SnSe2, Zr substituting for Sn in a sheet, 1 in 12 / rev-vdW-DF2 / ionisation energy: 6.34 eV
Pd₃Pt₃Ga₂ intermetallic (Fmmm, orthorhombic) / WC (remark: doubtful) / N(E) within ~0.4 eV of E_F: 0.725 states/eV per atom
AgSn₂ intermetallic (Fm3̄m, cubic), (111) surface, 15.7 Å film / DFT-PBE / surface formation energy: 0.44 J/m^2
copper oxide CuO (P4₂/mmc, tetragonal), (101) surface, 10.1 Å film / BLYP+U / N(E) within ~0.2 eV of E_F: 0.501 states/eV per atom
ordered Ge₀.₂₅Si₀.₇₅O₂ (Cmmm, orthorhombic), Al substitutional on Si (site 2 of 2), 1 in 6 / PET-MAD-S 1.6 (machine-learned potential) / substitutional energy: 1.25 eV
HfSiO4 (Fmmm) / SevenNet-0 (machine-learned potential) / formation energy: -3.05 eV per atom; vs observed: HfSiO4 (I41/amd): formation enthalpy = -2050 kJ/mol (powder, 298 K, drop solution calorimetry)
ordered Si₀.₅Ge₀.₃₇₅Sn₀.₁₂₅ (R3m, rhombohedral), Bi substitutional on Sn, 1 in 4 / DFT (LDA) / substitutional energy: 1.06 eV
titanium oxide TiO₂ (Pnma, orthorhombic), (001) surface, 13.5 Å film / DFT-PBE / ionisation energy: 6.59 eV; vs observed: TiO2 (P42/mnm): ionisation energy = 7.36 eV (single crystal, (001) face, photoelectron spectroscopy)
CoCu₄ intermetallic (C2/m, monoclinic) / MEAM (force field) / min. optical phonon freq. at Γ (imag. as negative): 132.7 cm⁻¹
AlGa₃P₃As (Cm, monoclinic), (010) surface, 3.9 Å film / DFT-PBE / surface formation energy: 0.55 J/m^2
magnesium iodide MgI₂, neutral Mg vacancy defect in a sheet, 36-atom cell / DFT-HSE06 / ionisation energy: 6.79 eV
magnesium cadmium zinc sulfide Mg₂CdZn₃S₆ (P3m1, trigonal), neutral S vacancy defect (site 2 of 6), 36-atom cell / DFT (LDA) / mean outward relaxation of the nearest neighbours around the defect: -0.193 Å / max. displacement of host atoms: 0.490 Å
ordered Sn₀.₇₅Ge₀.₂₅O₂ (Immm, orthorhombic) / HSE06@PBE / theoretical energy band gap: 3.00 eV
NiSi₂P₃, slab model of the (010) surface, about 11 Å thick (on the ordered crystal's own axes), with Sb for the outermost P / DFT-r2SCAN / N(E) within ~0.2 eV of E_F: 0.401 states/eV per atom
lanthanum scandium germanide La₃ScGe₃ (P6̄m2, hexagonal), Mg substitutional on Sc, 1 in 4 / DFT-r2SCAN / N(E) within ~0.4 eV of E_F: 0.421 states/eV per atom
Ge₂SbGaTe₅ (P3m1, trigonal) / r²SCAN+rVV10 (remark: doubtful: it includes the strain energy of another functional's geometry) / formation energy: -0.10 eV per atom
Li₂KPS₄ (I4̄2m, tetragonal) / HSE06@PBE / theoretical minimum direct band gap: 3.590 eV
rock-salt GaN (Fm-3m), (001) surface, 6.3 Å film / PBEsol+D3 (remark: doubtful: it includes the strain energy of another functional's geometry) / surface formation energy: 1.37 J/m^2
hafnium sulfide HfS₂, neutral Hf vacancy defect in a sheet, 36-atom cell / DFT-HSE06 (remark: doubtful: the step to a band edge, which was taken from another method's bands, may not hold here) / workfunction: 6.78 eV
barium aluminum germanide BaAlGe (P6̄m2, hexagonal), neutral interstitial H atom, 24-atom cell, from the pure elements / DFT-r2SCAN / ΔE_f: -0.81 eV
B3 AlP, (110) surface, 9.7 Å film / PET-OMat-S (machine-learned potential) / surface formation energy: 0.89 J/m^2
ordered ZnS₀.₆Se₀.₄ (C2, monoclinic), (100) surface, 13.0 Å film / DFT-PBEsol / ionisation energy: 5.73 eV
thorium nitride ThN, slab model of the (001) surface, about 13 Å thick / DFT (LDA) / N(E) within ~0.2 eV of E_F: 0.421 states/eV per atom
Sn₄GeC₃ (P4̄3m, cubic), B substitutional on Ge, 1 in 4 / DFT-PBE / lattice parameter a: 5.311 Å / average nearest-neighbor distance at the 4-coordinate dopant site: 2.219 Å / relative change in volume per atom: -3.388 %